1. Mn5PtGa2O12 (manganese platinum gallium oxide) (Immm, no. 71): DFT-r2SCAN V/N 9.9 Å^3/atom
2. foordite (SnNb2O6): DFT-r2SCAN V/N 13.0 Å^3/atom; vs experiment: volume 12.87 Å³/atom (diffraction)
3. GdRe2SiC (Cmcm, no. 63): DFT-r2SCAN V/N 15.6 Å^3/atom
4. Rb2MnI6 (P-3m1): DFT-PBE V/N 47.0 Å^3/atom
5. calcite-type GaBO3 (R-3c, no. 167): r2SCAN+rVV10 V/N 8.5 Å^3/atom; vs experiment: volume 8.53 Å³/atom (100 K, diffraction)
6. TlCdF3 (thallium cadmium fluoride) (I4/mcm, no. 140): DFT-PBE V/N 17.8 Å^3/atom
7. LiSbO3 (R3c, no. 161): DFT-PBE V/N 10.7 Å^3/atom; vs experiment: LiSbO3 (Pnna): volume 10.78 Å³/atom (diffraction)
8. BaCu6SiP (P4mm, no. 99): r2SCAN+rVV10 V/N 16.1 Å^3/atom
9. TlScZrS6 (thallium scandium zirconium sulfide) (C2/m, no. 12): r2SCAN+rVV10 V/N 21.9 Å^3/atom
10. Rb2PtSe2 (rubidium platinum selenide) (Immm, no. 71): r2SCAN+rVV10 V/N 28.7 Å^3/atom
11. RbClO4 (Pnma): DFT-r2SCAN V/N 16.7 Å^3/atom; vs experiment: volume 16.82 Å³/atom (diffraction)
12. Li2CrF6 (P42/mnm): DFT-r2SCAN V/N 10.2 Å^3/atom; vs experiment: Li2CrF6 (P21/c): volume 10.38 Å³/atom (diffraction)